Computed values

| Crystal | Symmetry | System | Method | Remark | Result | experimental value |
|---|---|---|---|---|---|---|
| Ta2W4C3N3 | P3m1 | - | DFT (r2SCAN) | - | bulk modulus B_0 377 GPa | - |
| BaB2O3F2 | P31m | - | M05 | - | computed E_g (direct) 10.50 eV | - |
| Fe6ZrGe4 | R-3m | spins parallel | WC | - | near-Fermi-level density of states (DOS, window half-width ≈ 0.4 eV) 1.037 states/eV per atom; spin polarization near E_F -29.86 %; maximum spin magnetic moment on a single atom 1.877 μB | - |
| fergusonite yttrium orthoniobate | C2/c | (010) plane strained biaxially by -2.25%, remaining dimensions unchanged | hybrid DFT (HSE06) | - | mean NN distance 1.928 angstrom; minimum distance from Nb to its nearest neighbors 1.835 angstrom; longest Nb–neighbour distance in the first coordination sphere 1.903 angstrom | - |
| MgHgSn2P4 | I-4 | - | DFT (r2SCAN) | - | unit cell dimension a 5.906 angstrom; cell length c 11.54 angstrom; mass per unit volume 4.835 g cm⁻³; mean NN distance 2.529 angstrom | - |
| GaB5N4P2 | P-6m2 | - | rVV10 | - | direction-averaged hole mass m_h (harmonic mean) 0.531 m_e | - |
| BaFePdP2 | F222 | - | optB88-vdW | - | magnetic moment per atom 0.00 Bohr magnetons per atom | - |
| La4ZnAg5 | Amm2 | - | DFT (r2SCAN) | - | near-Fermi-level density of states (DOS, window half-width ≈ 0.2 eV) 0.759 states/eV per atom; isotropic shear modulus μ (Hill approximation) 15.71 GPa; VRH-averaged elastic modulus E 42.77 GPa; ν_H 0.361; speed of sound (longitudinal, polycrystalline) 3.120 km/s; transverse acoustic velocity v_T in polycrystalline form 1.455 km/s | - |
| ZnTe | P6422 | -3% biaxial strain in the (10-10) plane, other dimensions held | TASK | - | electron band mass 0.24 m_e | unstrained ZnTe (cubic, F-43m): electron mass = 0.122 m_e |
| In3BP4 | Amm2 | - | hybrid DFT (HSE06) | - | mass per unit volume 4.577 g cm⁻³; mean NN distance 2.268 angstrom; unit cell dimension a 3.923 angstrom; b lattice parameter 7.863 angstrom; cell length c 11.27 angstrom; mean distance between the indium site and the 4 closest atoms 2.517 angstrom | - |
| Ba2CaF6 | I4/mmm | - | vdW-DF2 | doubtful | direction-averaged hole mass m_h (harmonic mean) 7.468 m_e | - |
| Ta3MoCo3Al | P-6m2 | - | PET-OMat-S (machine-learned potential) | - | wavenumber of the lowest-lying optical phonon at the Brillouin zone centre (negative if imaginary) 41.41 cm⁻¹ | - |
| CrTi2NbN4 | C2/m | - | DFT-PBEsol | - | magnetic moment per atom 0.10 Bohr magnetons per atom | - |
| LaGaN2 | P3121 | -2.4% uniaxial strain along [0001] | hybrid DFT (HSE06) | - | mean transverse strain ε_trans 0.601 % | - |
| NbCo | Pmma | - | HISS | - | volume per atom 13.8 Å³/atom | - |
| TaW3Ni2 | Cmmm | - | r2SCAN+rVV10 | - | near-Fermi-level density of states (DOS, window half-width ≈ 0.2 eV) 0.633 states/eV per atom | - |
| Y3Pd4As4 | Immm | keeping the Y3Co4As4 lattice | HISS | - | computed bandgap 0.00 eV | - |
| TaNi5Al4 | P4/mmm | - | MACE-MPA-0 (machine-learned potential) | - | isotropic shear modulus μ (Hill approximation) 72.98 GPa; VRH-averaged elastic modulus E 192.4 GPa; single-crystal elastic constant C11 229.7 GPa; single-crystal elastic constant C12 145.3 GPa; single-crystal elastic constant C13 152.1 GPa; single-crystal elastic constant C33 226.8 GPa | - |
| Pt4Cu3Al | I4/mmm | -2% (001) biaxial strain | DFT-PBEsol | - | near-Fermi-level density of states (DOS, window half-width ≈ 0.2 eV) 0.421 states/eV per atom; E(ε) − E(0) 6.585 meV/atom; average of the two in-plane principal stresses (tension taken as positive) -4.142 GPa | - |
| Al5B2P5As2 | Imm2 | - | BLYP | - | direction-averaged hole mass m_h (harmonic mean) 0.422 m_e | - |
| Zr4Ir7Ge6 | Im-3m | - | TPSS | doubtful: it includes the strain energy of another functional's geometry | ΔE_f -0.82 eV/atom | - |
| Cu2MnGaSe4 | I-42m | - | v2-sregTM | - | computed bandgap 0.00 eV | - |
| KAlTe2 | I4/mcm | - | hybrid DFT (HSE06) | - | computed bandgap 2.50 eV | - |
| C2H12N12O4 | C2/c | - | r2SCAN+D3(BJ) | - | electron band mass 7.14 m_e | - |
| Ni3Co | P6_3/mmc | +1.2% (0001) biaxial strain | EAM (force field) | - | volume per atom 11.2 Å³/atom | - |
| Fe6GaTl | P4/mmm | +1.5% (001) biaxial strain | DFT-PBEsol | - | strain along the (001) plane normal -2.254 % | - |
| Cu2ZnGaTe4 | Fmm2 | - | DFT (r2SCAN) | - | unit cell dimension a 8.437 angstrom; b lattice parameter 8.441 angstrom; cell length c 12.11 angstrom; mass per unit volume 5.949 g cm⁻³; mean NN distance 2.577 angstrom | - |
| RbLi3Ga4H4 | Pm | - | hybrid DFT (HSE06) | - | computed E_g (direct) 0.805 eV | - |
| AgCuIn2Te4 | I-42m | - | TASK | - | electron band mass 0.08 m_e | - |
| Fe4CoNi15 | P4/mmm | ε_[110] = -1%, uniaxial | SevenNet-l3i5 (machine-learned potential) | - | volume per atom 11.0 Å³/atom | - |
| CaAl2Sb | P4/mmm | keeping the CaIn2Sb lattice | DFT-PBEsol | - | near-Fermi-level density of states (DOS, window half-width ≈ 0.2 eV) 0.491 states/eV per atom | - |
| C15 HoAl2 | - | - | SCAN+rVV10 | not the ground state | near-Fermi-level density of states (DOS, window half-width ≈ 0.2 eV) 2.232 states/eV per atom; spin polarization near E_F -72.70 %; maximum spin magnetic moment on a single atom 3.646 μB | ordered moment = 8.6 μB (for Ho, polarized neutron diffraction) |